First-principles data

## orthorhombic MoW₂O₉ [Cmmm, no. 65]
GGA-PBE results
formation enthalpy: -2.1 eV atom⁻¹

## tetragonal Hf₂PbBaS₆ [P4/mmm, no. 123]
MACE-MPA-0 (machine-learned potential) results
formation enthalpy: -1.4 eV atom⁻¹

## orthorhombic Ga₂InAs₃ [C222, no. 21]
rSCAN results
remark: doubtful: it includes the strain energy of another functional's geometry
formation enthalpy: -0.4 eV atom⁻¹

## tetragonal MnPt₂Ni₉ [P4/mmm, no. 123]
MACE-MPA-0 (machine-learned potential) results
formation enthalpy: -0.1 eV atom⁻¹

## hexagonal CrTa₂N₃ [P6̄2m, no. 189]
GGA-PBEsol results
formation enthalpy: -1.1 eV atom⁻¹

## MoCoSi4 [P4/mmm]
r²SCAN results
formation enthalpy: -0.2 eV atom⁻¹

## tetragonal CoMnTi₂ [P4/mmm, no. 123]
r²SCAN results
remark: doubtful: it includes the strain energy of another functional's geometry
formation enthalpy: -0.3 eV atom⁻¹

## InGaSe2 [P-3m1]
LDA results
formation enthalpy: -0.5 eV atom⁻¹

## hexagonal NiCu₂Se₃ [P6̄m2, no. 187]
MACE-MPA-0 (machine-learned potential) results
formation enthalpy: -0.1 eV atom⁻¹

## Ir3MnN [Pm-3m]
PET-OMat-S (machine-learned potential) results
remark: not the ground state
formation enthalpy: 0.5 eV atom⁻¹

## monoclinic Bi₂Sn₆AuAg [C2, no. 5]
AM05 results
remark: doubtful: it includes the strain energy of another functional's geometry
formation enthalpy: 0.0 eV atom⁻¹

## SbFeO3 [R3c], spins ferromagnetic
LAK results
remark: doubtful: it includes the strain energy of another functional's geometry
formation enthalpy: -1.3 eV atom⁻¹

## tetragonal SiTeH₂ [P4/mmm, no. 123]
rev-vdW-DF2 results
formation enthalpy: 0.3 eV atom⁻¹

## NaLiS2 [P-3m1]
MACE-MPA-0+D3(BJ) (machine-learned potential) results
formation enthalpy: -1.0 eV atom⁻¹

## NaSb [P21/c]
r²SCAN results
formation enthalpy: -0.5 eV atom⁻¹
experiment: formation enthalpy -64 kJ/mol (298 K, thermochemical tables)

## FeCoNi6 [P4/mmm]
GGA-PBEsol results
formation enthalpy: 0.0 eV atom⁻¹

## orthorhombic PbGeSiN₄ [I2₁2₁2₁, no. 24]
PET-OMAD-S (machine-learned potential) results
formation enthalpy: -0.1 eV atom⁻¹

## hexagonal NbHfN₂ [P6̄m2, no. 187]
GGA-PBE results
remark: doubtful: it includes the strain energy of another functional's geometry
formation enthalpy: -1.5 eV atom⁻¹

## cubic Ni₁₆Eu₆Si₇ [Fm3̄m, no. 225]
PBE+U results
formation enthalpy: -0.4 eV atom⁻¹

## orthorhombic ordered PbS₀.₂₅Se₀.₇₅ [Pmm2, no. 25], started as Pmm2
LDA results
remark: doubtful: it includes the strain energy of another functional's geometry
formation enthalpy: -0.5 eV atom⁻¹

## Hf2Ti2VN5 [I4mm]
PET-OMat-S (machine-learned potential) results
formation enthalpy: -1.6 eV atom⁻¹

## Pt4GeSi3 [R3m]
GGA-PBEsol results
formation enthalpy: -0.5 eV atom⁻¹

## Ga2SeS [P-6m2]
PBE+D3(BJ) results
formation enthalpy: -0.6 eV atom⁻¹

## cubic VSrO₃ [Pm3̄m, no. 221], spins ferromagnetic
GGA-PBE results
formation enthalpy: -2.8 eV atom⁻¹